DFT results

Ca1 Sr2 Te3 [P-3m1] / GW (G0W0 from PBE) / theoretical bandgap: 2.87 eV
Cs4 Pt2 S2 Se1 Te1 [Cm] / HSE / theoretical bandgap: 2.09 eV
Ti1 W3 [Pmm2] / r2SCAN+rVV10+SOC / theoretical bandgap: 0.00 eV
Cd1 Mg2 Se4 Zn1 [Cm], +1% biaxial strain in the (010) plane / SOGGA / theoretical bandgap: 1.43 eV
Au1 Ba2 N1 [R3m] / GW (G0W0 from r2SCAN) / theoretical bandgap: 1.21 eV
Cr1 Mo2 O6 V1 [R3] / HSE12s / theoretical bandgap: 0.00 eV
zincblende BeTe, +1.2% biaxial strain in the (110) plane / HSE / theoretical bandgap: 2.65 eV [experimental value: unstrained BeTe (zinc blende, F-43m): band gap 2.8 eV (300 K, indirect, optical reflection)]
Mo1 Ta3 [Fm-3m] / HSE / theoretical bandgap: 0.00 eV
Cu1 F2 K1 [I-42d] / mBJ / theoretical bandgap: 1.11 eV
Au1 Pd2 Sn2 [P3m1] / HSE / theoretical bandgap: 0.00 eV
Bi1 Fr2 P2 [Fmmm] / HSE / theoretical bandgap: 0.66 eV
hexagonal CsMgCl3 / DFT-LDA / theoretical bandgap: 4.79 eV [experimental value: band gap 8.5 eV]
Co1 Mn2 Zn1 [P4mm], at 5 GPa / PBEsol+DMFT / theoretical bandgap: 0.00 eV
Bi2 O1 Te2 [C2/m] / rVV10 (remark: doubtful: the gap is so narrow that the bands may be crossed or inverted) / theoretical bandgap: 0.12 eV
K2 Po1 [I4/mmm] / DFT-LDA / theoretical bandgap: 1.58 eV
Cu6 S4 Se4 Sn1 W1 [Imm2] / r²SCAN / theoretical bandgap: 0.51 eV
MgBe3Te4 [P-43m] / DFT-LDA / theoretical bandgap: 1.92 eV
H1 La1 S1 [P63/mmc] / HSE / theoretical bandgap: 3.13 eV
CdIr2Sn2 [P-3m1], +3% biaxial strain in the (0001) plane / OFR2 / theoretical bandgap: 0.00 eV
N1 O3 Y3 [R-3m] / HISS / theoretical bandgap: 3.89 eV
Zr2TaSe4Te2 [C2/m] / HSE / theoretical bandgap: 0.00 eV
Nb1 O4 Y1 [I41/amd] / rMGGAC / theoretical bandgap: 4.75 eV [experimental value: Nb1 O4 Y1 (C2/c): band gap 4.1 eV (powder, absorption edge and luminescence excitation)]
Cd2 S1 Se2 Zn1 [P3m1] / DFT-LDA / theoretical bandgap: 0.36 eV
Ag2 B1 Sc1 Se4 [I-4] / DD-r2SCANH / theoretical bandgap: 2.50 eV
Heusler ZrRu2Sn, +0.5% biaxial strain in the (001) plane / HISS (remark: doubtful) / theoretical bandgap: 0.76 eV
Ge1 O1 Sn1 [P3m1] / DFT-LDA / theoretical bandgap: 0.00 eV
IrSb [P63/mmc] / HSE / theoretical bandgap: 0.00 eV
CGe2 [I41/amd] / HSE / theoretical bandgap: 0.00 eV
Mo2 P3 [P-6m2], +2.25% biaxial strain in the (0001) plane / HISS / theoretical bandgap: 0.00 eV
Cd3 Se5 Sn3 Te1 [P3m1] / HSE / theoretical bandgap: 0.97 eV
B2 Ge1 Mg1 O6 [R-3], +1.5% biaxial strain in the (11-20) plane / r2SCAN+rVV10 / theoretical bandgap: 5.27 eV
Au4 Co3 [I4/mmm] / PBEsol+DMFT / theoretical bandgap: 0.00 eV